Task: estimate the MS0 result for In₂GeF₄ (space group I4/mmm).
Answer: electron effective mass m* 0.29 m0

Task: estimate the DFT-PBEsol result for CaBi₂ZrO₆ (space group R3) (at 4.5 GPa).
Answer: lowest zone-center optical phonon frequency (negative if imaginary) 89.16 cm⁻¹, mean high-frequency relative permittivity 5.894, polarization-averaged long-wavelength refractive index 2.428 and signed birefringence (nε − nω) -0.089

Q: What does DFT-HSE06 give for cobalt monoxide (space group R3m)?
A: The average volume per atom is 11.9 Å³ per atom.
In the lab, CoO (Fm-3m) shows a volume of 9.71 Å³/atom (diffraction).

Q: What does PET-OMAD-S (machine-learned potential) give for lead(II) selenide (space group I4/mmm) (remark: doubtful: it includes the strain energy of another functional's geometry)?
A: The E_f is -0.53 eV atom⁻¹.
Experimentally, PbSe (Fm-3m) has a formation enthalpy of -102.9 kJ/mol (298 K).

Task: estimate the DFT (LDA) result for pyrite-type SiN₂ (remark: without LO-TO splitting).
Answer: ω_max(Γ) 1053 cm⁻¹

Q: What does DFT-PBEsol give for V₄AlZn₅ (space group P1)?
A: The average volume per atom is 13.5 Å³ per atom.

Q: What does r2SCAN+rVV10 give for HfTaAl₂ (space group Cmmm)?
A: The mean density of states in a window of roughly ±0.2 eV centred on EF is 0.520 states/eV per atom and the average electron speed at the Fermi level is 5.416 10⁵ m/s.

Q: What does DFT-PBEsol give for wurtzite InAs (space group P63mc) (remark: without LO-TO splitting)?
A: The ω_max(Γ) is 211 cm⁻¹.
In experiments on InAs (P63mc), the highest zone-centre phonon is 217.2 cm⁻¹ (nanostructure, 78 K, Raman scattering).